When NaCl-type sodium hydride is calculated with rSCAN, the m_e* is 0.48 m_0.
We ran LDA on cadmium zirconate (R-3) and found that its m_e* is 0.53 m_0.
When SnSi3C4 (P-43m) is calculated with WC, the m_e* is 0.49 m_0.
We ran PBE on BeCdZnTe3 (P3m1) and found that its m_e* is 0.11 m_0.
When CuAgAl2S4 (I-4) is calculated with LDA, the m_e* is 0.21 m_0.
We ran SCAN on griceite (lithium fluoride) (+1% isotropic strain within the (111) plane) and found that its m_e* is 0.86 m_0.
We ran PBEsol on GaAl2BN4 (I-42m) and found that its m_e* is 0.38 m_0.
When antifluorite potassium telluride (+2% biaxial (001) strain at constant perpendicular cell length) is calculated with PBE, the m_e* is 0.29 m_0.
When zinc-blende TiC (F-43m) is calculated with LDA, the m_e* is 0.55 m_0.
We ran LDA on ZrSiC2 (R3m) and found that its m_e* is 0.48 m_0.
When antifluorite lithium sulfide is calculated with PBEsol, the m_e* is 0.39 m_0.
When HfNiGe (F-43m) (-3.6% biaxial (001) strain at constant perpendicular cell length) is calculated with WC (remark: doubtful), the m_e* is 0.63 m_0.
When Al2GaN3 (Immm) is calculated with vdW-DF-cx, the m_e* is 0.38 m_0.
We ran rSCAN on InAl3P4 (P-4m2) (remark: doubtful) and found that its m_e* is 0.33 m_0.
We ran PBEsol on zinc-blende InP (F-43m) and found that its m_e* is 0.04 m_0. Experimentally, it has an electron mass of 0.077 m_e (conductivity).
We ran optB88-vdW on sodium indate (R-3m) and found that its m_e* is 0.26 m_0.
We ran PBE+D4 on wurtzite AlN (P63mc) and found that its m_e* is 0.30 m_0.
We ran WC on Cs4HF3 (Pm-3m) and found that its m_e* is 0.64 m_0.
When BaMg2Sb2 (P-3m1) (at 4.5 GPa) is calculated with AM05, the m_e* is 0.31 m_0.
When 2H-silver indium oxide (P63/mmc) is calculated with PBEsol (remark: doubtful: the gap is so narrow that the bands may be inverted), the m_e* is 0.30 m_0.
We ran PBE+D3 on zinc blende cadmium telluride (at 1 GPa) and found that its m_e* is 0.07 m_0. When CdTe (F-43m) at ambient pressure is measured, the electron mass is 0.098 m_e (polaron mass, cyclotron resonance).
We ran PBEsol on wurtzite zinc sulfide (P63mc) and found that its m_e* is 0.17 m_0. Experiment gives ZnS (P63mc) an electron mass of 0.28 m_e (experimental value quoted from Madelung's 1992 compilation).
When Sc3AlN4 (I4/mmm) (+1% biaxial strain in the (001) plane) is calculated with PBE, the m_e* is 0.24 m_0.
We ran rSCAN on InAlN2 (R3m) and found that its m_e* is 0.16 m_0.
We ran LDA on antifluorite lithium telluride (+2.4% strain along [111], no Poisson relaxation) and found that its m_e* is 0.36 m_0.
We ran PBEsol on NaNCO (R3m) and found that its m_e* is 0.65 m_0.
We ran LAK on zinc telluride (F-43m) (-1.2% isotropic strain within the (001) plane) and found that its m_e* is 0.12 m_0. When unstrained ZnTe (F-43m) is measured, the electron mass is 0.12 m_e (average weighted mass).
When MgZnO2 (P-6m2) is calculated with PBEsol+U, the m_e* is 0.28 m_0.
When cubic cadmium sulfide (F-43m) (-1.5% isotropic strain within the (111) plane) is calculated with LDA, the m_e* is 0.12 m_0. Experiment gives unstrained CdS (phase not stated) an electron mass of 0.2 m_e (isotropic).
When zinc blende ZnO (+2% isotropic strain within the (001) plane) is calculated with PBE, the m_e* is 0.13 m_0. Measurements on unstrained ZnO (hexagonal, P63mc) find an electron mass of 0.27 m_e (300 K).
When rock salt sodium chloride (Fm-3m) is calculated with PBE+D3(BJ), the m_e* is 0.40 m_0.
We ran r2SCAN on AlB2N2P (I-4m2) (+1.2% isotropic strain within the (001) plane) and found that its m_e* is 0.36 m_0.